{"compound": "tetragonal BiOBr", "space_group": "P4/nmm", "method": "mTASK", "optical absorption threshold at 10 per micron [eV]": 4.810, "reflectance at 589 nm [%]": 14.98, "real refractive index (589 nm)": 2.263, "k (589 nm)": 0.000, "real refractive index (193 nm)": 2.950, "k (193 nm)": 1.861, "experiment": "BiOBr (layered BiOBr, P4/nmm): refractive index 2.2 (nanostructure, at 1550 nm, in the basal plane, spectral ellipsometry)"}